Simulation summary

Crystal, Symmetry, Case, experiment, Theory, Remark, Volume [Å3/atom]
ScTaO₄, Cmc2₁, -, -, SevenNet-l3i5 (machine-learned potential), -, 13.1
tetragonal SiS₂, I4̄2d, -, volume = 21.34 Å³/atom (diffraction), revPBE+D3(BJ), doubtful: it relaxed to a cell whose proportions differ from the given one's by over 8%, 19.9
CdTe, P6422, -, CdTe (F-43m): volume = 34.01 Å³/atom (diffraction), GGA-PBEsol, -, 30.5
HgF2, Fm-3m, -, volume = 14.17 Å³/atom (diffraction), RPBE, -, 15.8
ordered InP₀.₂₅As₀.₅Sb₀.₂₅, P3m1, -, -, MACE-MPA-0+D3(BJ) (machine-learned potential), -, 29.4
ordered Hf₀.₅Ti₀.₅O₂, Pnc2, -, -, RPBE, -, 11.8
SrCaZrTiO6, I-4, -, -, MACE-MPA-0 (machine-learned potential), -, 12.9
ZrHf₂IrSi₄, Pm, -, -, GGA-PBEsol, -, 16.0
ordered Ga₀.₂₅Al₀.₇₅N, Cm, "46% unlike-species pairs, Cm ordering", -, r²SCAN, -, 10.6
PbGeSi₄N₈, R3m, -, -, PET-MAD-S 1.6 (machine-learned potential), -, 9.6
SnSi3, R-3m, -, -, GFN1-xTB (tight binding), -, 24.0
In₂PN, P4̄m2, -, -, GGA-PBEsol, -, 20.5
Na₂Mn₃VO₈, R3̄m, -, -, PET-OMat-S (machine-learned potential), -, 11.8
TiTaN, Cmmm, -, -, PET-OMat-S (machine-learned potential), -, 13.0
rutile WO2, P42/mnm, -, WO2 (P21/c): volume = 11.09 Å³/atom (diffraction), PET-MAD-S 1.6 (machine-learned potential), -, 11.0
ordered Sn₀.₅Ge₀.₅Se, Pmn2₁, -, -, DFT-LDA, -, 23.2